DFT results

[HSE06+D3(BJ)] monoclinic silver tetrachloroaurate in C2/c, no. 15, +2% isotropic strain within the (001) plane: volume = 24.4 Å³/atom; vs measured: unstrained AgAuCl4 (C2/c): volume = 24.88 Å³/atom (diffraction)
[AM05] half-Heusler AlLiSn: volume = 22.0 Å³/atom
[DFT-PBEsol] orthorhombic copper germanium sulfide in Imm2, no. 44, uniaxial strain ε = -1.5% along [010]: volume = 17.8 Å³/atom
[WC] cubic aluminum nitride in Fm-3m, no. 225, +2.4% isotropic strain within the (001) plane: volume = 8.6 Å³/atom; vs measured: unstrained AlN (P63mc): volume = 10.43 Å³/atom (diffraction)
[DFT-r2SCAN] tetragonal Cu3NiSc4 in P4/mmm, no. 123: volume = 16.6 Å³/atom
[r2SCANh] Ag2ScGaSSe3 in P1: volume = 25.3 Å³/atom
[DFT-r2SCAN] beta-mercury sulfide in F-43m, no. 216: volume = 26.2 Å³/atom; vs measured: volume = 25.05 Å³/atom (diffraction)
[DFT-HSE06] cubic MgNY3 in Pm-3m, no. 221, +1.5% isotropic strain within the (001) plane: volume = 23.6 Å³/atom
[mBEEF] tetragonal ordered BaZn0.5Cd0.5 in P4/mmm, no. 123: volume = 37.1 Å³/atom
[DFT-HSE06] orthorhombic Be2Cd3STe4 in Imm2, no. 44: volume = 27.4 Å³/atom
[DFT-HSE06] tetragonal GaSiZr4 in I422, no. 97: volume = 19.8 Å³/atom
[DFT (LDA)] tetragonal Mo2Si in I4/mcm, no. 140: volume = 14.0 Å³/atom
[MACE-MPA-0+D3(BJ) (machine-learned potential)] tetragonal AgCdO4P in I-4, no. 82: volume = 16.1 Å³/atom
[DFT (LDA)] rhombohedral GST124 in R3m, no. 160, uniaxial strain ε = +3% along [11-20]: volume = 30.6 Å³/atom
[DFT (LDA)] triclinic ClIS in P1, no. 1: volume = 30.5 Å³/atom
[DFT-HSE06] tetragonal AuGa2La3 in P4/mmm, no. 123, -1.5% isotropic strain within the (001) plane: volume = 26.9 Å³/atom